How well do first-principles methods describe monoclinic La2Ti2O7?

Band gap
- calculated, hybrid DFT (HSE06): 4.48 eV
- calculated, DFT (r2SCAN): 3.31 eV
- calculated, DFT (LDA): 2.81 eV
- calculated, PBEsol with its own U and V, on the r2SCAN structure: 3.98 eV
- calculated, DFT-PBE: 2.95 eV
- calculated, DFT-PBEsol: 2.86 eV
- calculated, PBE0: 5.32 eV
- calculated, revPBE: 3.04 eV
- calculated, rVV10: 2.84 eV
- calculated, vdW-DF-cx: 2.85 eV
- calculated, HSE06, on the r2SCAN structure: 4.48 eV
- calculated, revPBE+D3: 2.93 eV
- calculated, LAK: 3.50 eV
- calculated, r2SCAN with its own U and V, on the r2SCAN structure: 4.52 eV
- expt.: 3.8 eV (monoclinic perovskite)
- expt.: 4.0 eV (optical gap)
- expt.: 4.05 eV (optical gap, from a Tauc plot, at an unstated temperature, by diffuse reflectance, on a powder)

Volume
- calculated, hybrid DFT (HSE06): 12.66 Å³/atom
- calculated, revPBE+D3: 12.68 Å³/atom
- calculated, DFT (r2SCAN): 12.73 Å³/atom
- calculated, HSEsol: 12.32 Å³/atom
- calculated, DFT-PBEsol: 12.48 Å³/atom
- calculated, DFT (LDA): 12.12 Å³/atom
- calculated, SevenNet-0 (machine-learned potential): 13.05 Å³/atom
- calculated, DFT-PBE: 13.01 Å³/atom
- calculated, optB88-vdW: 12.81 Å³/atom
- calculated, r2SCANh: 12.65 Å³/atom
- calculated, vdW-DF2: 13.71 Å³/atom
- calculated, BEEF-vdW: 13.19 Å³/atom
- calculated, PBE0: 12.66 Å³/atom
- calculated, rVV10: 13.09 Å³/atom
- expt.: 12.65 Å³/atom (diffraction)